DFT results

HSE06 predicts that cubic TiOSe in P2<sub>1</sub>3 (temperature: 300) has a lattice thermal conductivity in its best direction at 300 K by the Boltzmann equation in HSE06 of 8.40 W/(m K), a mean lattice thermal conductivity with one isotope of each element at 300 K by the Boltzmann equation in HSE06 of 8.53 W/(m K), a share of the heat-carrying phonons' scattering that is by four-phonon collisions at 300 K by the Boltzmann equation in HSE06 of 2.6 %, a free path beyond which half of the heat is carried at 300 K by the Boltzmann equation in HSE06 of 46.8 nm, a lattice thermal conductivity along a at 300 K by the Boltzmann equation in HSE06 of 8.40 W/(m K) and a lattice thermal conductivity along b at 300 K by the Boltzmann equation in HSE06 of 8.40 W/(m K). HSE06 gives CuV2O6 in P-1 (temperature: 300) (remark: without scattering by spins) a lattice thermal conductivity in its best direction at 300 K by the Boltzmann equation in HSE06 of 5.79 W/(m K), a mean lattice thermal conductivity with one isotope of each element at 300 K by the Boltzmann equation in HSE06 of 4.13 W/(m K), a lattice thermal conductivity along a at 300 K by the Boltzmann equation in HSE06 of 5.51 W/(m K), a lattice thermal conductivity along b at 300 K by the Boltzmann equation in HSE06 of 3.98 W/(m K) and a lattice thermal conductivity along c at 300 K by the Boltzmann equation in HSE06 of 3.52 W/(m K). HSE06 gives hexagonal Ba<sub>3</sub>BO<sub>3</sub>As in P6<sub>3</sub>/mmc a lattice thermal conductivity in its best direction at 300 K by the Boltzmann equation in HSE06 of 1.56 W/(m K). HSE06 gives rhombohedral Pt<sub>2</sub>KS<sub>3</sub> in R-3m a lattice thermal conductivity in its best direction at 300 K by the Boltzmann equation in HSE06 of 4.24 W/(m K). Experiment gives GdScO3 (Pnma) a thermal conductivity of 3.5 W/(m K) (350 K, 3-omega). HSE06 gives GdScO3 in Pnma (temperature: 300) (remark: without scattering by spins) a lattice thermal conductivity in its best direction at 300 K by the Boltzmann equation in HSE06 of 4.09 W/(m K), a mean lattice thermal conductivity with one isotope of each element at 300 K by the Boltzmann equation in HSE06 of 3.73 W/(m K), a lattice thermal conductivity along a at 300 K by the Boltzmann equation in HSE06 of 3.60 W/(m K), a lattice thermal conductivity along b at 300 K by the Boltzmann equation in HSE06 of 3.43 W/(m K) and a lattice thermal conductivity along c at 300 K by the Boltzmann equation in HSE06 of 4.09 W/(m K). HSE06 gives ilmenite-type zinc metagermanate in R-3 (temperature: 300) a lattice thermal conductivity in its best direction at 300 K by the Boltzmann equation in HSE06 of 10.09 W/(m K), a mean lattice thermal conductivity with one isotope of each element at 300 K by the Boltzmann equation in HSE06 of 9.01 W/(m K), a share of the heat-carrying phonons' scattering that is by four-phonon collisions at 300 K by the Boltzmann equation in HSE06 of 10.8 %, a free path beyond which half of the heat is carried at 300 K by the Boltzmann equation in HSE06 of 37.7 nm, a lattice thermal conductivity along a at 300 K by the Boltzmann equation in HSE06 of 10.09 W/(m K) and a lattice thermal conductivity along b at 300 K by the Boltzmann equation in HSE06 of 10.09 W/(m K). HSE06 gives orthorhombic FeY<sub>2</sub>SbO<sub>7</sub> in Imma (temperature: 300) (remark: without scattering by spins) a lattice thermal conductivity in its best direction at 300 K by the Boltzmann equation in HSE06 of 2.27 W/(m K), a mean lattice thermal conductivity with one isotope of each element at 300 K by the Boltzmann equation in HSE06 of 2.01 W/(m K), a lattice thermal conductivity along a at 300 K by the Boltzmann equation in HSE06 of 1.90 W/(m K), a lattice thermal conductivity along b at 300 K by the Boltzmann equation in HSE06 of 2.27 W/(m K) and a lattice thermal conductivity along c at 300 K by the Boltzmann equation in HSE06 of 1.85 W/(m K). HSE06+D3 gives Al2SbAs in I-42d (temperature: 300) a lattice thermal conductivity in its best direction at 300 K by the Boltzmann equation in HSE06 of 44.11 W/(m K), a mean lattice thermal conductivity with one isotope of each element at 300 K by the Boltzmann equation in HSE06 of 43.50 W/(m K), a share of the heat-carrying phonons' scattering that is by four-phonon collisions at 300 K by the Boltzmann equation in HSE06 of 14.7 %, a free path beyond which half of the heat is carried at 300 K by the Boltzmann equation in HSE06 of 500.3 nm, a lattice thermal conductivity along a at 300 K by the Boltzmann equation in HSE06 of 44.11 W/(m K) and a lattice thermal conductivity along b at 300 K by the Boltzmann equation in HSE06 of 44.11 W/(m K). HSE06 predicts that zinc-blende magnesium telluride (temperature: 300) has a lattice thermal conductivity in its best direction at 300 K by the Boltzmann equation in HSE06 of 17.83 W/(m K), a mean lattice thermal conductivity with one isotope of each element at 300 K by the Boltzmann equation in HSE06 of 18.78 W/(m K), a share of the heat-carrying phonons' scattering that is by four-phonon collisions at 300 K by the Boltzmann equation in HSE06 of 19.0 %, a free path beyond which half of the heat is carried at 300 K by the Boltzmann equation in HSE06 of 143.4 nm, a lattice thermal conductivity along a at 300 K by the Boltzmann equation in HSE06 of 17.83 W/(m K) and a lattice thermal conductivity along b at 300 K by the Boltzmann equation in HSE06 of 17.83 W/(m K). In the lab, MnF2 (P42/mnm) shows a thermal conductivity of 7.7 W/(m K) (single crystal, along a, 300 K). HSE06 gives rutile manganous fluoride in P4<sub>2</sub>/mnm (temperature: 300) (remark: without scattering by spins) a lattice thermal conductivity in its best direction at 300 K by the Boltzmann equation in HSE06 of 9.50 W/(m K), a mean lattice thermal conductivity with one isotope of each element at 300 K by the Boltzmann equation in HSE06 of 7.50 W/(m K), a lattice thermal conductivity along a at 300 K by the Boltzmann equation in HSE06 of 6.49 W/(m K), a lattice thermal conductivity along b at 300 K by the Boltzmann equation in HSE06 of 6.49 W/(m K) and a lattice thermal conductivity along c at 300 K by the Boltzmann equation in HSE06 of 9.50 W/(m K). HSE06 predicts that monoclinic Pt<sub>2</sub>CuSe<sub>4</sub> in P2/m (temperature: 300) has a lattice thermal conductivity in its best direction at 300 K by the Boltzmann equation in HSE06 of 7.07 W/(m K), a mean lattice thermal conductivity with one isotope of each element at 300 K by the Boltzmann equation in HSE06 of 6.41 W/(m K), a share of the heat-carrying phonons' scattering that is by four-phonon collisions at 300 K by the Boltzmann equation in HSE06 of 8.3 %, a free path beyond which half of the heat is carried at 300 K by the Boltzmann equation in HSE06 of 142.5 nm, a lattice thermal conductivity along a at 300 K by the Boltzmann equation in HSE06 of 6.81 W/(m K) and a lattice thermal conductivity along b at 300 K by the Boltzmann equation in HSE06 of 6.66 W/(m K). HSE06 gives monoclinic ZnMg<sub>4</sub>O<sub>5</sub> in C2/m a lattice thermal conductivity in its best direction at 300 K by the Boltzmann equation in HSE06 of 20.15 W/(m K). HSE06 predicts that orthorhombic BeLa<sub>2</sub>O<sub>4</sub> in Pnma has a lattice thermal conductivity in its best direction at 300 K by the Boltzmann equation in HSE06 of 5.66 W/(m K). In experiments on CuAlTe2 (I-42d), the thermal conductivity is 0.0325 W/(cm K) (chalcopyrite). HSE06 gives chalcopyrite copper aluminium ditelluride (temperature: 300) a lattice thermal conductivity in its best direction at 300 K by the Boltzmann equation in HSE06 of 8.47 W/(m K), a mean lattice thermal conductivity with one isotope of each element at 300 K by the Boltzmann equation in HSE06 of 8.53 W/(m K), a share of the heat-carrying phonons' scattering that is by four-phonon collisions at 300 K by the Boltzmann equation in HSE06 of 16.2 %, a free path beyond which half of the heat is carried at 300 K by the Boltzmann equation in HSE06 of 137.4 nm, a lattice thermal conductivity along a at 300 K by the Boltzmann equation in HSE06 of 8.33 W/(m K) and a lattice thermal conductivity along b at 300 K by the Boltzmann equation in HSE06 of 8.33 W/(m K). HSE06 predicts that Cd3ZnS4 in P-43m has a lattice thermal conductivity in its best direction at 300 K by the Boltzmann equation in HSE06 of 13.22 W/(m K). HSE06 gives rhombohedral HfBa<sub>4</sub>O<sub>6</sub> in R-3c a lattice thermal conductivity in its best direction at 300 K by the Boltzmann equation in HSE06 of 2.61 W/(m K). HSE06 gives orthorhombic ZrCa<sub>2</sub>O<sub>4</sub> in Pbam (temperature: 300) a lattice thermal conductivity in its best direction at 300 K by the Boltzmann equation in HSE06 of 12.88 W/(m K), a mean lattice thermal conductivity with one isotope of each element at 300 K by the Boltzmann equation in HSE06 of 8.49 W/(m K), a share of the heat-carrying phonons' scattering that is by four-phonon collisions at 300 K by the Boltzmann equation in HSE06 of 6.2 %, a free path beyond which half of the heat is carried at 300 K by the Boltzmann equation in HSE06 of 22.5 nm, a lattice thermal conductivity along a at 300 K by the Boltzmann equation in HSE06 of 6.28 W/(m K) and a lattice thermal conductivity along b at 300 K by the Boltzmann equation in HSE06 of 6.04 W/(m K). When Ba3GeO (Pnma) is measured, the thermal conductivity is 0.77 W/(m K) (polycrystal, 80.4% dense, 300 K, less the electrons' part, laser flash). HSE06 predicts that orthorhombic antiperovskite Ba<sub>3</sub>GeO (temperature: 300) has a lattice thermal conductivity in its best direction at 300 K by the Boltzmann equation in HSE06 of 1.12 W/(m K), a mean lattice thermal conductivity with one isotope of each element at 300 K by the Boltzmann equation in HSE06 of 1.09 W/(m K), a share of the heat-carrying phonons' scattering that is by four-phonon collisions at 300 K by the Boltzmann equation in HSE06 of 11.6 %, a free path beyond which half of the heat is carried at 300 K by the Boltzmann equation in HSE06 of 8.8 nm, a lattice thermal conductivity along a at 300 K by the Boltzmann equation in HSE06 of 1.03 W/(m K) and a lattice thermal conductivity along b at 300 K by the Boltzmann equation in HSE06 of 1.10 W/(m K). HSE06 gives Mg2GeO4 in P-3m1 a lattice thermal conductivity in its best direction at 300 K by the Boltzmann equation in HSE06 of 8.73 W/(m K). HSE06 gives CrVO4-type GaPO4 in Cmcm a lattice thermal conductivity in its best direction at 300 K by the Boltzmann equation in HSE06 of 7.99 W/(m K). HSE06 predicts that chalcopyrite silver aluminum ditelluride has a lattice thermal conductivity in its best direction at 300 K by the Boltzmann equation in HSE06 of 2.00 W/(m K). HSE06 gives tetragonal ZnBa<sub>2</sub>N<sub>2</sub> in I4/mmm a lattice thermal conductivity in its best direction at 300 K by the Boltzmann equation in HSE06 of 2.65 W/(m K). HSE06+D3 predicts that Mg2Al2S5 in P-3m1 (temperature: 300) has a lattice thermal conductivity in its best direction at 300 K by the Boltzmann equation in HSE06 of 16.74 W/(m K), a mean lattice thermal conductivity with one isotope of each element at 300 K by the Boltzmann equation in HSE06 of 12.05 W/(m K), a share of the heat-carrying phonons' scattering that is by four-phonon collisions at 300 K by the Boltzmann equation in HSE06 of 6.3 %, a free path beyond which half of the heat is carried at 300 K by the Boltzmann equation in HSE06 of 32.5 nm, a lattice thermal conductivity along a at 300 K by the Boltzmann equation in HSE06 of 16.74 W/(m K) and a lattice thermal conductivity along b at 300 K by the Boltzmann equation in HSE06 of 16.74 W/(m K). HSE06 predicts that BaLuCuS3 in Cmcm has a lattice thermal conductivity in its best direction at 300 K by the Boltzmann equation in HSE06 of 3.88 W/(m K).